## VS2, two-dimensional crystal
LDA results
maximum local spin moment: 0.000 μB

## tetragonal AuGaSe2 [I-42m]
PBE results
DOS near E_F (about ±0.2 eV): 0.810 states/eV per atom

## orthorhombic Ca3SiO [Imma]
PBEsol results
average volume per atom: 20.2 A^3/atom
observed: Ca3SiO (Pnma): volume 20.98 Å³/atom (diffraction)

## orthorhombic PbZrO3 [Amm2], -2.4% uniaxial strain along [100]
PBEsol results
calculated smallest valence-to-conduction band gap at the same k-point: 2.896 eV

## monoclinic WMoO6 [Pc], +1.2% shear strain between [001] and [010]
PBE results
strain energy: 0.224 meV atom⁻¹
shear stress component: 0.434 GPa

## hexagonal Ru9Rh [P-6m2], -3% biaxial strain in the (0001) plane
AM05 results
DOS near E_F (about ±0.2 eV): 0.795 states/eV per atom

## Sr3Hf2SnO9 [P-3m1], -0.8% biaxial strain in the (0001) plane
PBEsol results
CBM effective mass: 0.39 m_e

## hexagonal WMoSe4 [P-6m2], +1% biaxial strain in the (0001) plane
HSE06@PBE results
calculated smallest valence-to-conduction band gap at the same k-point: 1.664 eV
observed: unstrained WMoSe4 (alloy, P63/mmc): smallest direct gap 1.6 eV (80 K, reflectance)